Crystal  Symmetry  Case  measured  Method  Remark  Result
PuH2  Fm-3m  -  -  HSE06  not the ground state  density of electronic states g(E) within roughly 0.4 eV on either side of the Fermi level 0.617 states/eV per atom; spin polarization around the Fermi energy 85.67 %; largest on-site spin moment 4.540 μ_B
KAlSe$_2$  C2/c  -  -  PBEsol  -  mean bond length at the Al site for 4-fold coordination 2.403 Å
Sc5IrNi4  P4/mmm  (110) surface, 4.4 Å film  -  r2SCAN  -  average distance from each atom to its closest neighbor 2.503 Å; slab thickness d between the centres of the outermost atoms 2.394 Å; shortest interatomic distance 2.473 Å
Mg$_2$LaSi$_2$  P4/mmm  $\mathrm{Zn_{Si}}$ center, 1 out of 16  -  r2SCAN  -  substitutional energy 0.6 eV
YZrPSe  R3m  neutral $\mathrm{V_{Y}}$ center, 28-atom supercell, elemental reference states  -  PET-OMat-S (machine-learned potential)  -  defect formation enthalpy ΔH$_f$ 2.8 eV
hexagonal Ni$_3$Sn  -  (10$\bar{1}$0)-oriented surface, film 4.5 angstroms in thickness  -  PET-OMat-S (machine-learned potential)  -  γ$_{surf}$ 1.3 J m-2
ilmenite-type zinc metagermanate  R$\bar{3}$  (10$\bar{1}$1)-oriented surface, film 4.1 angstroms in thickness  -  HSEsol  -  ionization potential 7.5 eV
CaCd$_3$Zn$_2$N$_2$As$_2$  Pm  -  -  PBEsol  -  calculated band gap 0.0 eV
Sr$_3$ZrFe$_2$O$_9$  P$\bar{3}$m1  neutral $\mathrm{V_{O}}$ center (next to 1 Fe and 1 Zr), 45-atom supercell, elemental reference states  -  HSE06  doubtful: it includes the strain energy of another functional's geometry  defect formation enthalpy ΔH$_f$ 0.1 eV
MgYTl  P$\bar{6}$2m  -  a = 7.505, c = 4.598 Å (diffraction)  r2SCAN  -  a-axis lattice constant 7.530 Å; lattice parameter c 4.630 Å; calculated density 6.959 g/cm³; average distance from each atom to its closest neighbor 3.019 Å; shortest interatomic distance 2.911 Å
RbKNaSb  P$\bar{3}$m1  -  -  r2SCAN  -  cell volume per atom 40 Å³ per atom
PdNiGeSi  Pmn21  -  -  PET-OMat-S (machine-learned potential)  -  lowest optical phonon frequency at Γ (imaginary shown as negative) 94.20 cm⁻¹